Simulation summary

Ag3Zn, (111)-cut slab, ~9 Å thick, outermost Ag replaced by Sn by WC → electron work function 3.7 eV
IrNiGaBi(010) surface (Pmn2_1, no. 31), film thickness 10.5 Å by DFT (PBEsol) → electron work function 4.4 eV
WMoN2 (Imm2), (100) surface, 5.7 Å film by DFT (PBE) → electron work function 4.4 eV
Pd3Fe(100) surface (Pmmn, no. 59), film thickness 4.4 Å by DFT (PBE) → electron work function 5.0 eV
Pb2SnSe3 (P-3m1), (11-20) surface, 6.4 Å film by RPBE → electron work function 3.9 eV
RuNiGe2 (Pmn21), (010) surface, 5.7 Å film by DFT (PBE) → electron work function 4.6 eV
NaFeAs(100) surface (P4/nmm, no. 129), film thickness 5.8 Å by DFT (LDA) (remark: doubtful) → electron work function 3.2 eV [measured: NaFeAs (P4/nmm): work function = 2.45 eV (on the (001) face, by laser photoemission, on a cleaved crystal)]
ZrN (P63/mmc), (10-10) surface, 11.1 Å film by DFT (PBEsol) → electron work function 2.7 eV [measured: ZrN (Fm-3m): work function = 3.9 eV]
ordered Hf0.5Ti0.5Si, (100)-cut slab, approximately 7 Å thick, indexed in the ordered unit cell, with W on the outermost Ti sites by DFT (PBE) → electron work function 4.1 eV
V3B2(100) surface (P4/mbm, no. 127), film thickness 11.4 Å by DFT (LDA) → electron work function 4.4 eV
PtGe2, (010)-cut slab, ~12 Å thick, outermost Ge replaced by Pb by DFT (r2SCAN) → electron work function 4.2 eV
Zr4TaC5(110) surface (I4/mmm, no. 139), film thickness 9.2 Å by DFT (PBEsol) → electron work function 3.8 eV
BaCr2As2(101) surface (I4/mmm, no. 139), film thickness 11.4 Å by DFT (PBEsol) (remark: not the ground state) → electron work function 4.1 eV
RuIr(11-20) surface (R-3m, no. 166), film thickness 5.4 Å by DFT (PBE) → electron work function 4.8 eV
TiSb2 (I4/mcm), (101) surface, 8.7 Å film by DFT (LDA) → electron work function 4.2 eV
Sb2SSeTe (P21/m), (010) surface, 6.1 Å film by DFT (PBEsol) (remark: doubtful: the cell's symmetry or starting geometry may have kept it from a lower structure) → electron work function 4.6 eV
Ti2MoAl (Fm-3m), (110) surface, 4.4 Å film by DFT (LDA) → electron work function 4.4 eV
BaN2(010) surface (C2/c, no. 15), film thickness 8.7 Å by DFT (PBEsol) → electron work function 1.9 eV
MgMnGe(001) surface (P4/nmm, no. 129), film thickness 19.3 Å by DFT (PBEsol) → electron work function 3.6 eV
AlWCN(11-20) surface (P3m1, no. 156), film thickness 4.7 Å by DFT (PBE) → electron work function 4.0 eV
alpha-ZrSi (Pnma), (010) surface, 5.7 Å film by DFT (PBE) → electron work function 3.7 eV
PdNiGe (P4/nmm), (001) surface, 6.2 Å film by DFT (PBEsol) → electron work function 4.5 eV
4Hc-TaSe2 (P63mc), sheet, 1 layer by DFT (LDA) → electron work function 5.7 eV [measured: TaSe2 (P63/mmc): work function = 5.5 eV (film, 4 layers, in-situ ultraviolet photoemission)]
Cu(001) surface (Fm-3m, no. 225), film thickness 7.1 Å by r2SCAN+rVV10 → electron work function 4.6 eV [measured: work function = 4.59 eV (fcc, single crystal, (001) face)]